First-principles data

Within GW (G0W0 from r2SCAN), MnGa2Se4 in I-4 is found to have a calculated min. direct gap of 3.05 eV, a calculated E<sub>gap</sub> with SO coupling of 2.97 eV, a Z factor at the valence band edge of 0.75 and a Z factor at the conduction band edge of 0.77. Experimentally, it has an optical gap of 2.5 eV (at 298 K, from a Tauc plot of absorption, on a single crystal) and a band gap of 2.67 eV (defective chalcopyrite, single crystal, 0 K, temperature-dependent optical absorption).

Within DFT-r2SCAN, BaSi2-type barium digermanide is found to have a conduction-band effective mass along b of 0.44 mₑ, an effective electron mass in the c direction of 0.44 mₑ and a m<sub>e</sub>*[100] of 0.86 mₑ.

Within r2SCAN shifted to the HSE06 gap, KFePt3O8 in Cm is found to have an absorption threshold for vertical transitions at α = 1 μm⁻¹ of 2.90 eV, a calculated optical absorption onset relative to E<sub>g</sub> of 0.03 eV, an absorption threshold for vertical transitions at α = 10 μm⁻¹ of 3.18 eV, an absorption coefficient at 589 nm from direct transitions of 0.00 per μm and an ideal solar cell efficiency for a 0.5 μm thick absorber with direct absorption only of 5.6 %.

PuBiO<sub>4</sub> in I4<sub>1</sub>/amd was studied in r2SCAN+U, where its Re ε<sub>r</sub> at 633 nm wavelength equals 3.7 and its ε<sub>2</sub> at 633 nm equals 2.2.

In<sub>3</sub>AgPt<sub>2</sub>La<sub>3</sub> in P-62m was studied in DFT-r2SCAN, where its CIE L* equals 78, its CIELAB a* equals -1, its CIE 1976 b* coordinate equals 7 and its C* equals 7.

Within r2SCAN+U, NiCuAc<sub>2</sub>O<sub>6</sub> in Fm-3m is found to have an electronic density of states N(E<sub>F</sub>) with SO coupling of 0.18 per eV per atom.

Na<sub>2</sub>PtB<sub>2</sub>O<sub>6</sub> in R-3 was studied in DFT-r2SCAN, where its density of states effective mass for electrons equals 5.4 mₑ, its effective density of states at the conduction band edge at 300 K equals 3.1e+20 per cm³, its energy separation to the next conduction band equals 0.55 eV, its hole eff. mass equals 2.9 mₑ, its m<sub>dh</sub>* equals 9.0 mₑ and its 300 K effective density of valence-band states N<sub>V</sub> equals 6.8e+20 per cm³.

Al<sub>4</sub>Bi<sub>2</sub>BaO<sub>12</sub> in I4/m was studied in r2SCAN shifted to the HSE06 gap, where its index of refraction at 589 nm for light polarized perpendicular to the c-axis equals 2.00 and its refractive index n in the crystallographic c direction at λ = 589 nm equals 2.04.

BiRa<sub>2</sub>CsO<sub>5</sub> in Immm was studied in r2SCAN shifted to the HSE06 gap, where its static refractive index n(0) equals 2.03, its high-frequency dielectric constant equals 4.11, its refractive index at 589 nm equals 2.11, its optical anisotropy Δn in the long-wavelength limit equals 0.065, its double refraction for 589 nm light equals 0.081 and its absorption threshold for vertical transitions at α = 1 μm⁻¹ equals 2.98 eV.

NiNb<sub>2</sub>Se<sub>4</sub>S<sub>2</sub> in C2/m was studied in r2SCAN+rVV10, where its E<sub>f</sub> equals -0.9 eV/atom.

AuRbBr<sub>2</sub> in R-3m was studied in r2SCAN+rVV10, where its main component V<sub>zz</sub> of the EFG tensor at Rb equals 3.03 ×10²¹ V/m², its electric field gradient asymmetry η at the rubidium nucleus equals 0.00, its magnitude of the Rb quadrupole coupling constant equals 9.78 MHz, its highest Rb NQR frequency equals 4.89 MHz, its main component V<sub>zz</sub> of the EFG tensor at Br equals 35.1 ×10²¹ V/m² and its electric field gradient asymmetry η at the bromine nucleus equals 0.00.

Mo<sub>3</sub>U<sub>2</sub>Si<sub>4</sub> in P2<sub>1</sub>/c was studied in DFT-r2SCAN, where its magnetic polarization J equals 0.32 T and its degree of spin polarisation at the Fermi energy equals 32 %.

AcFe2PaO8 in I-4m2 was studied in r2SCAN+U, where its density of states effective mass for electrons equals 9.0 mₑ, its effective density of states at the conduction band edge at 300 K equals 6.8e+20 per cm³, its gap to the next-higher conduction band in the same spin channel equals 0.08 eV, its hole eff. mass equals 1.5 mₑ, its m<sub>dh</sub>* equals 2.2 mₑ and its 300 K effective density of valence-band states N<sub>V</sub> equals 8e+19 per cm³.

Sc2InSe in R3m was studied in DFT-r2SCAN, where its Sc 3d contribution to N(E<sub>F</sub>) in states per eV per Sc atom equals 0.87, its In 5s contribution to N(E<sub>F</sub>) in states per eV per In atom equals 0.031, its In 5p contribution to N(E<sub>F</sub>) in states per eV per In atom equals 0.28 and its Se 4p contribution to N(E<sub>F</sub>) in states per eV per Se atom equals 0.028.

Within r2SCAN+rVV10, AgHBr in Fmmm is found to have an E<sub>f</sub> of -0.2 eV/atom.

Within DFT-r2SCAN, Fe2NbGa in P4/mmm is found to have a DOS(E<sub>F</sub>) of 0.35 per eV per atom.

Within r2SCAN shifted to the HSE06 gap, Ca2Sb2O2Se3 in C2/m is found to have a calculated optical absorption onset relative to E<sub>g</sub> of 0.46 eV, an absorption threshold for vertical transitions at α = 10 μm⁻¹ of 1.83 eV and an ideal solar cell efficiency for a 0.5 μm thick absorber with direct absorption only of 13.7 %.

Within r2SCAN+rVV10, AgAlBr<sub>4</sub> (silver tetrabromoaluminate) in P-42c is found to have a first-neighbor distance r(Al–Br) of 2.32 Å and a first-neighbor distance r(Ag–Br) of 2.67 Å.

Within DFT-r2SCAN, TiLa<sub>2</sub>S<sub>5</sub> in Pnma is found to have a conduction-band effective mass of 5.60 mₑ.

Mg2NiIr3Sn4 in P-4m2 was studied in DFT-r2SCAN, where its average net Bader charge per Mg atom equals 1.59 e, its average net Bader charge per Ni atom equals -0.15 e, its average net Bader charge per Ir atom equals -1.60 e and its average net Bader charge per Sn atom equals 0.44 e.

La2ScSb2 in P4/mbm was studied in r2SCAN+rVV10, where its average net Bader charge per La atom equals 1.30 e, its average net Bader charge per Sc atom equals 0.87 e and its average net Bader charge per Sb atom equals -1.74 e.

Within r2SCAN+rVV10 shifted to the HSE06 gap, PuNaCsCl<sub>6</sub> in P-31c is found to have an absorption threshold for vertical transitions at α = 1 μm⁻¹ of 3.06 eV, a calculated optical absorption onset relative to E<sub>g</sub> of 0.08 eV, an absorption threshold for vertical transitions at α = 10 μm⁻¹ of 4.17 eV, an absorption coefficient at 589 nm from direct transitions of 0.00 per μm and an ideal solar cell efficiency for a 0.5 μm thick absorber with direct absorption only of 1.6 %.

Sr2MgPd4In3 in P-4m2 was studied in DFT-r2SCAN, where its Re ε<sub>r</sub> at 633 nm wavelength equals -11 and its ε<sub>2</sub> at 633 nm equals 10.

Within DFT-r2SCAN, hexagonal BaBr2 in P-62m is found to have a r2SCAN gap without SOC of 4.32 eV.